- Na2TiMoO6 (space group R3), +3% biaxial strain in the (0001) plane, other dimensions held: LDA mean electron mass 1.00 m_e
- SnGeS2Se2, free-standing 2D crystal, uniaxial Δa/a0 = -2%, with a the shortest lattice vector: PBEsol ionization energy 5.6 eV
- FeCo2 (space group P-6m2): LDA (remark: doubtful) net moment 0.5 μB/atom
- La2Se3 (space group R-3m): PET-OMat-S+D3(BJ) (machine-learned potential) volume 32 Å³/atom
- VNi3N (space group #221): PBE volume 11 Å³/atom
- Zr2S3Se, sheet, on the lattice of Sn2S3Se: PBEsol electron affinity 5.3 eV
- GaAl2PAs2 (space group #156), -1.5% [0001] uniaxial strain: GFN1-xTB (tight binding) energy relative to the unstrained cell 1.678 meV/atom, uniaxial stress, positive in tension -1.604 GPa
- VTaSe4 (space group #65): vdW-DF net moment 0.3 μB/atom
- AlSb (space group #63), +1.5% [010] uniaxial strain: PBEsol volume 23 Å³/atom; vs observed: unstrained AlSb (F-43m): volume 28.86 Å³/atom (diffraction)
- Mg2TlAl (space group #216): PBEsol+D3 computed band gap 0.0 eV
- ZrGeCSi (space group P3m1): PET-OMAD-S (machine-learned potential) lowest optical phonon at the zone centre (negative if imaginary) 126.4 cm⁻¹
- KBe2BO3Cl2 (space group #155): PBE hole mass (harmonic mean over directions) 2.140 m_e
- MnPt5Ni6 (space group #123), (001)-plane biaxial strain: +2%: PBEsol net moment 0.7 μB/atom
- Tl3AsSe3 (space group #160), P = 3 GPa: WC computed band gap 0.0 eV; vs observed: Tl3AsSe3 (R3m) at ambient pressure: band gap 1.3 eV
- Mn2AlGa2 (space group #65): r2SCAN net moment 1.3 μB/atom
- Si3Ge2Sn (space group #156), +1% uniaxial deformation along [0001], cell otherwise fixed: PBE mean distance to the nearest neighbour 2.468 Å, shortest distance from Ge to its first shell of neighbours 2.426 Å, longest distance from Ge to its first shell of neighbours 2.582 Å